Within HSE06@PBE, ordered Cd0.5Zn0.5Se (P-4m2, tetragonal) is found to have a calculated band gap Eg of 1.5 eV. Measurements on Cd0.5Zn0.5Se (alloy, F-43m) find a band gap of 2.1 eV (experimental value quoted from Adachi's 2009 compilation).

Within optB88-vdW, Ni2AgSn (Fm-3m, cubic) ((111) plane strained biaxially by +1.6%) is found to have a calculated band gap Eg of 0.0 eV.

Within GW (G0W0 from PBE), GaB3N2As2 (Pmm2, orthorhombic) (at p = 8 GPa) is found to have a calculated band gap Eg of 0.5 eV.

Within r²SCAN+rVV10, SnSi3O8 (P3m1) (on the lattice of GeSi3O8) is found to have a calculated band gap Eg of 4.4 eV.

Bi2OSeTe (R3m, rhombohedral) was studied in DFT (LDA), where its calculated band gap Eg equals 0.7 eV.

AgAuNi4Sn4 (Pm) (+2.4% uniaxial strain along [010], other dimensions held) was studied in DFT (LDA), where its calculated band gap Eg equals 0.0 eV.

chalcopyrite AgAlSe2 (I-42d) (+1.5% biaxial strain in the (110) plane) was studied in SCAN, where its calculated band gap Eg equals 1.5 eV. As measured, unstrained AgAlSe2 (chalcopyrite, I-42d) has a band gap of 2.55 eV.

Within DFT-r2SCAN, CsKSnF6 (P3m1, trigonal) is found to have a calculated band gap Eg of 6.4 eV.